compound	symmetry	functional	remark	result	experiment
Ti2AsTe2	R-3m, rhombohedral	r2SCAN	-	shear modulus 20 GPa; Young's modulus 51 GPa	-
BaMoF7	P21/c, monoclinic	r²SCAN+U	-	volume 15 Å³ per atom	-
TiGeO4	P-421m, tetragonal	r2SCAN	-	formation energy -2.5 eV per atom	-
Fe4Ti2O9	P1, triclinic	r²SCAN+U	the magnetic order is undecided	net magnetic moment 0.5 μB per atom	-
β-FeB	-	r2SCAN	-	volume 8 Å³ per atom	volume 8.23 Å³/atom (300 K, diffraction)
CoTaTe2	P21/c, monoclinic	r²SCAN+rVV10	-	largest atomic moment 1.05 μB; magnetisation 0.00 T; size of the spin polarisation at Fermi level 0.00 %; lead of parallel spins over the best other order -21 meV per magnetic atom	-
C15 GdFe2	Fd-3m, cubic	r2SCAN	-	shear modulus 28 GPa; Young's modulus 77 GPa	-
Ca2Ni3O8	C2/m, monoclinic	HSE06	-	computed band gap 2.5 eV	-